GGA-PBE gives the (010) surface plane of CoFe [Cmmm] (10.1 Å film) an average nearest-neighbor distance of 2.420 Å, a slab thickness between the outermost nuclei of 8.179 Å and a shortest nearest-neighbor distance of 2.378 Å.
GGA-PBE predicts that the neutral V(N) defect (site 4 of 8) in ordered Ge1.5Si1.5N4 [Pm] (28-atom cell, from the pure elements) (remark: doubtful) has an E_form of 5.07 eV.
WC predicts that the (100) surface plane of AlB2N3 [I-4m2] (5.4 Å film) has an ionization energy of 5.73 eV.
PET-OMat-S+D3(BJ) (machine-learned potential) predicts that a sheet of TaIrS4 [Pmn21] (1 layer) has a formation energy from the elements of -0.80 eV per atom.
DFT-LDA predicts that a sheet of CuSe [Pmmn] (2 layers) has a vacuum work function of 4.97 eV.
PBEsol+D3(BJ) predicts that the (100) surface plane of Cd2ZnS2Se [Imm2] (8.1 Å film) (remark: doubtful: it includes the strain energy of another functional's geometry) has a surface energy σ of 0.64 J/m^2.
vdW-DF gives Mo3TaS6Se2 [P3m1] an electronic density of states near the Fermi level (within about 0.4 eV) of 0.179 states/eV per atom.
DFT-LDA predicts that the (001) surface plane of gold [I4/mmm] (8.6 Å film) (remark: doubtful: it includes the strain energy of another functional's geometry) has a surface energy σ of 1.62 J/m^2. Experiment gives Au (Fm-3m) a mean surface energy of 1.39 J/m² (at melting point).
PBE0@PBE gives the (010) surface of Cd2ZnSTe2 [Cm] (6.6 Å film) an EA of 3.30 eV.
GGA-PBEsol gives bcc molybdenum a cell volume per atom of 15.3 Å3/atom. In the lab, Mo (Im-3m) shows a volume of 15.57 Å³/atom (diffraction).
GGA-PBEsol predicts that GaAlN2 [Pmc21] has a lattice parameter a of 3.148 Å, a cell parameter along the b axis of 5.441 Å, a c of 5.097 Å, a D_calc of 4.745 g/cm^3, an average nearest-neighbor distance of 1.905 Å and a shortest nearest-neighbor distance of 1.890 Å.
optB88-vdW gives HfTaTe4 [P2/m] an electronic density of states near the Fermi level (within about 0.4 eV) of 0.511 states/eV per atom.
rev-vdW-DF2 predicts that a sheet of Hf2TiS6 [C2/m] (2 layers) has a direction-averaged hole mass mh (harmonic mean) of 0.233 m0.
GGA-PBE predicts that the (001) surface plane of bcc columbium (16.5 Å film) has an average nearest-neighbor distance of 2.811 Å, a slab thickness between the outermost nuclei of 14.49 Å and a shortest nearest-neighbor distance of 2.749 Å.
GGA-PBE predicts that ordered AlAs0.75Sb0.25 [Amm2] (remark: doubtful) has a static dielectric constant ε0 of 12.5.
r2SCAN meta-GGA predicts that GeSi3C3Sn [P3m1] has an electronic density of states near the Fermi level (within about 0.4 eV) of 0.096 states/eV per atom.